First-principles data

Hf$_{2}$ZrTiO$_{8}$ (P2)
functional: DFT (PBE)
a-axis lattice constant: 5.595 Å
cell parameter along the b axis: 5.601 Å
unit cell dimension c: 5.922 Å
ρ$_{calc}$: 6.330 g/cm^3
mean nearest-neighbor separation: 2.018 Å
cell angle beta (conventional cell): 118.1 °

CsRbPt$_{3}$S$_{4}$ (Fmm2)
functional: DFT (PBEsol)
a-axis lattice constant: 6.401 Å
cell parameter along the b axis: 10.87 Å
unit cell dimension c: 13.28 Å
ρ$_{calc}$: 6.698 g/cm^3
mean nearest-neighbor separation: 2.624 Å
shortest nearest-neighbor distance: 2.341 Å

TiW (Cmmm)
functional: r2SCAN meta-GGA
a-axis lattice constant: 3.174 Å
cell parameter along the b axis: 4.525 Å
unit cell dimension c: 4.471 Å
ρ$_{calc}$: 11.98 g/cm^3
mean nearest-neighbor separation: 2.741 Å
shortest nearest-neighbor distance: 2.741 Å

ZnSiN$_{2}$ (R3m), O substituting for N (next to 1 Si), 1 in every 14 substituted
functional: DFT (PBE)
a-axis lattice constant: 3.097 Å
unit cell dimension c: 15.70 Å
mean dopant–nearest-neighbour distance: 1.651 Å
relative change in volume per atom: 0.778 %

γ-brass Au$_{5}$Cd$_{8}$, Ag substituting for Au (13-fold site), 1 in every 10 substituted
functional: r2SCAN meta-GGA
a-axis lattice constant: 10.01 Å
average of the 13 shortest interatomic distances from the doping site: 3.055 Å
relative change in volume per atom: 0.090 %

SnGe5Se2Te4 (Cm), C substituting for Ge (site 2 of 5), 20% C
functional: DFT (PBEsol)
a-axis lattice constant: 20.63 Å
cell parameter along the b axis: 3.968 Å
unit cell dimension c: 7.525 Å
average of the 6 shortest interatomic distances from the doping site: 2.835 Å
relative change in volume per atom: -4.766 %

SrCu$_{2}$Sb$_{2}$ (Cmme), Cd substituting for Sb (5-fold site), 1 in every 12 substituted
functional: r2SCAN meta-GGA
a-axis lattice constant: 6.499 Å
cell parameter along the b axis: 6.536 Å
unit cell dimension c: 10.58 Å
average of the 5 shortest interatomic distances from the doping site: 2.730 Å
relative change in volume per atom: 0.148 %

GeSi$_{11}$ (P3m1)
functional: DFT-LDA
a-axis lattice constant: 3.823 Å
unit cell dimension c: 18.95 Å

ordered Hf$_{0.6}$Zr$_{0.4}$N (R-3m)
functional: r2SCAN meta-GGA
a-axis lattice constant: 3.211 Å
unit cell dimension c: 39.60 Å

zinc-blende GaN, C substituting for N, 1 in every 16 substituted
functional: r2SCAN meta-GGA
a-axis lattice constant: 4.509 Å
average of the 4 shortest interatomic distances from the doping site: 1.953 Å
relative change in volume per atom: 0.719 %

2H-WTe$_{2}$ (P6$_{3}$/mmc)
functional: rev-vdW-DF2
a-axis lattice constant: 3.536 Å
unit cell dimension c: 14.12 Å
ρ$_{calc}$: 9.535 g/cm^3
mean nearest-neighbor separation: 2.737 Å
average spacing between neighboring layers: 7.062 Å
measured: WTe2 (Pmn21): density 9.43 g/cm³

Nb$_{2}$CO$_{2}$Se (P2$_{1}$)
functional: DFT (PBEsol)
a-axis lattice constant: 5.874 Å
cell parameter along the b axis: 5.103 Å
unit cell dimension c: 6.557 Å
ρ$_{calc}$: 5.651 g/cm^3
mean nearest-neighbor separation: 2.057 Å
cell angle beta (conventional cell): 112.6 °

PtPdSe$_{4}$ (P2$_{1}$/c), I substituting for Se (site 2 of 2), 1 in every 16 substituted
functional: rev-vdW-DF2
a-axis lattice constant: 5.957 Å
cell parameter along the b axis: 7.865 Å
unit cell dimension c: 5.809 Å
average of the 3 shortest interatomic distances from the doping site: 2.787 Å
relative change in volume per atom: 1.937 %

MnFe2 (P-3m1)
functional: DFT (PBE)
a-axis lattice constant: 4.013 Å
unit cell dimension c: 2.430 Å
ρ$_{calc}$: 8.165 g/cm^3
mean nearest-neighbor separation: 2.430 Å
shortest nearest-neighbor distance: 2.430 Å

Zr2Fe (I4/mcm)
functional: r2SCAN meta-GGA
a-axis lattice constant: 6.222 Å
unit cell dimension c: 5.750 Å
ρ$_{calc}$: 7.110 g/cm^3
mean nearest-neighbor separation: 2.697 Å
shortest nearest-neighbor distance: 2.697 Å
measured: a = 6.369, c = 5.591 Å (powder X-ray diffraction)

BePdF$_{6}$ (R-3), Pt substituting for Pd, 1 in every 4 substituted
functional: DFT (PBE)
a-axis lattice constant: 4.836 Å
unit cell dimension c: 12.79 Å
average of the 6 shortest interatomic distances from the doping site: 1.959 Å
relative change in volume per atom: 0.332 %